First-principles data

formula	space group	case	experiment	functional	remark	result
Nb4S3Se2Te3	Pm	-	-	rev-vdW-DF2	-	V/N 23.4 Å3/atom
Ga2 Se1 Te1	Cm	-	-	PBE+D3(BJ)	-	a 16.97 Å; lattice parameter b 3.950 Å; lattice constant c 10.03 Å; calculated density 5.277 g/cm^3; mean nearest-neighbour distance 2.510 Å; lattice parameter β (conventional cell) 103.6 °
α-Sr2VO4	I4/mmm	-	-	AM05	-	DOS within ~0.2 eV of E_F 0.321 states/eV per atom; spin polarisation of the electronic states near the Fermi level 82.23 %; max. atomic spin moment m_s 0.734 μB
CdSnO3	R32	-	CdSnO3 (Pnma): band gap = 3.0 eV (powder)	B3LYP	-	theoretical widest gap in the density of states around E_F 2.293 eV; theoretical HOMO-LUMO gap 2.293 eV
AgCuF4	P21/c	(001) surface, 5.3 Å film	-	DFT (LDA)	-	valence band maximum below the vacuum level 6.88 eV
(110)-oriented chalcopyrite cadmium tin diarsenide surface	I-42d	6.5 Å film	-	DFT (PBEsol)	-	surface formation energy 0.57 J m⁻²
PtCdInZn	P4mm	-	-	PET-MAD-S 1.6 (machine-learned potential)	-	V/N 17.9 Å3/atom
(100)-oriented Fe2 In1 Sb1 surface	P21	10.0 Å film	-	DFT (PBEsol)	doubtful	surface formation energy 0.58 J m⁻²